Computed values

| formula | symmetry | expt. | method | remark | result |
|---|---|---|---|---|---|
| Eu1 K1 S4 Si1 | P2₁ | - | PBEsol | - | lattice parameter a 6.460 angstrom; b 6.489 angstrom; c lattice constant 8.636 angstrom; β angle 107.81 deg |
| LiNiPO4 | Pnma | a = 10.03, b = 5.847, c = 4.677 Å (olivine, orthorhombic, single crystal, 300 K, Pnma setting, neutron diffraction, on the paper's own axes) | PBE+D3 | D3 may have made this false | lattice parameter a 10.020 angstrom; b 5.853 angstrom; c lattice constant 4.680 angstrom |
| Ag2WO4 | Pnn2 | - | r2SCANh | the highest of several in any direction | LO(Γ) frequency 921 cm-1 |
| copper metaborate CuB₂O₄ | - | - | r2SCANh | - | spin moment at the Cu site 0.74 μB |